{"formula": "Ti5Sn intermetallic", "sg": "No. 189", "xc": "r2SCAN", "cell volume per atom [Å^3/atom]": 18}
{"formula": "Mo8Cr", "sg": "I4/mmm", "xc": "r2SCAN", "cell volume per atom [Å^3/atom]": 15}
{"formula": "Sc2Fe3Ru intermetallic", "sg": "No. 166", "xc": "r2SCAN", "cell volume per atom [Å^3/atom]": 15}
{"formula": "YBi3 intermetallic", "sg": "No. 25", "xc": "r²SCAN+rVV10", "cell volume per atom [Å^3/atom]": 33}
{"formula": "yttrium iron plutonium oxide Y2FePuO8", "sg": "No. 65", "xc": "r²SCAN+U", "cell volume per atom [Å^3/atom]": 14}
{"formula": "Sc8Ge3AsTe4", "sg": "R-3m", "xc": "r2SCAN", "cell volume per atom [Å^3/atom]": 23}
{"formula": "gamma-Ni31Si12", "xc": "r2SCAN", "cell volume per atom [Å^3/atom]": 11, "lab value": "volume 11.01 Å³/atom (diffraction)"}
{"formula": "C9H10N2S", "sg": "P-1", "xc": "r²SCAN+rVV10", "cell volume per atom [Å^3/atom]": 9, "lab value": "volume 9.84 Å³/atom (293 K, diffraction)"}
{"formula": "cerium iridium germanide Ce2Ir3Ge5", "sg": "No. 72", "xc": "r2SCAN", "cell volume per atom [Å^3/atom]": 19}
{"formula": "Zr2PdAu3Al2 intermetallic", "sg": "No. 156", "xc": "r2SCAN", "cell volume per atom [Å^3/atom]": 18}
{"formula": "Ge3O4", "sg": "No. 135", "xc": "r2SCAN", "cell volume per atom [Å^3/atom]": 13}
{"formula": "rubidium plutonium bromide RbPu2Br7", "sg": "No. 65", "xc": "r²SCAN+rVV10", "cell volume per atom [Å^3/atom]": 38}